DFT results

tetragonal Ta4RuFe3 (No. 123) by HSE06 -> calculated band gap 0.00 eV
tetragonal TiNi4Ga3 (No. 139) by r²SCAN -> calculated band gap 0.00 eV
1T-titanium diselenide (No. 164), +1.5% uniaxial strain along [1-100], other dimensions held by HSE06+D3(BJ) -> calculated band gap 0.00 eV; vs lab value: unstrained TiSe2 (1T, normal (undistorted) phase, P-3m1): band gap = 0.08 eV (single crystal, ARPES)
trigonal Pb2Zn2SeTe3 (No. 156) by r²SCAN -> calculated band gap 0.87 eV
triclinic Li7Al (No. 2), on the lattice of Ag7Al by PBEsol -> calculated band gap 0.00 eV
Fe2Co (P-3m1), -2.4% biaxial strain in the (0001) plane by HSE06 -> calculated band gap 0.00 eV
triclinic InCrBF6 (No. 1), spins up-up-down by HSE06 -> calculated band gap 3.72 eV
orthorhombic MgVO3 (No. 63), -3% biaxial strain in the (010) plane by LDA+U -> calculated band gap 2.56 eV
tetragonal La2AsBi (No. 123) by HSE06 -> calculated band gap 0.00 eV
orthorhombic MgV2O4 (No. 63), spins ferromagnetic by HSE06 (remark: doubtful) -> calculated band gap 1.68 eV
infinite-layer SrCuO2 (P4/mmm), at 2 GPa by HSE12s+SOC -> calculated band gap 0.00 eV; vs lab value: SrCuO2 (phase not stated) at ambient pressure: optical gap = 1.8 eV
PbMg4S3Se2 (Imm2) by r²SCAN -> calculated band gap 1.83 eV
trigonal Sc2CI2 (No. 164) by HSE06+D3 -> calculated band gap 0.70 eV
monoclinic K3NaAu2As2 (No. 6), at 2 GPa by B3LYP -> calculated band gap 1.82 eV
orthorhombic SbAlPAs (No. 25) by HSE06 -> calculated band gap 0.00 eV
cubic TaCo2 (No. 227), -1.5% biaxial strain in the (001) plane by PBEsol+DMFT -> calculated band gap 0.00 eV